Within DFT (PBEsol), iron incorporated on the cobalt sublattice in NiCo2Si6 [P-3m1] (25% Fe) is found to have a DOS near E_F (about ±0.4 eV) of 0.327 states/eV per atom. Within SevenNet-0 (machine-learned potential), AlGaInAs3 [P3m1] is found to have a Hill-averaged shear modulus G_H of 22.01 GPa, a VRH Young's modulus of 57.81 GPa, a stiffness matrix element C11 of 86.49 GPa, a stiffness matrix element C12 of 38.28 GPa, a stiffness matrix element C13 of 32.35 GPa and a stiffness matrix element C33 of 86.28 GPa. Within SCAN, CdHgTe2 [P3m1] (remark: doubtful: it includes the strain energy of another functional's geometry) is found to have an E_form of -0.32 eV/atom. a ZnMgO2(10-10) slab [R-3m] (5.2 Å film) was studied in DFT-LDA, where its calculated E_g equals 0.60 eV. In experiments on Mg0.5Zn0.5O (alloy), the band gap is 4.5 eV (film). Within DFT (PBE), NaBiS2 (sodium bismuth disulfide) [R-3m] is found to have a calculated E_g of 1.45 eV. Experimentally, NaBiS2 (alloy, Fm-3m) has a band gap of 1.4 eV (nanostructure, optical absorption). Within DFT (PBEsol), neutral antisite cadmium on the zinc sublattice in ZnCd2MgO4 [R3m] (32-atom cell, from the pure elements) is found to have an energy of formation of 0.86 eV. Within DFT-LDA, Pb substituting for Ga (site 3 of 3) in Ga3Al4P7 [R3m] (1 in 9) (remark: doubtful: it includes the strain energy of another functional's geometry) is found to have a substitution energy of 2.24 eV. Within PET-OMAD-S (machine-learned potential), a chalcopyrite CGSe(110) slab (7.9 Å film) is found to have a surface energy γ of 0.39 J m⁻².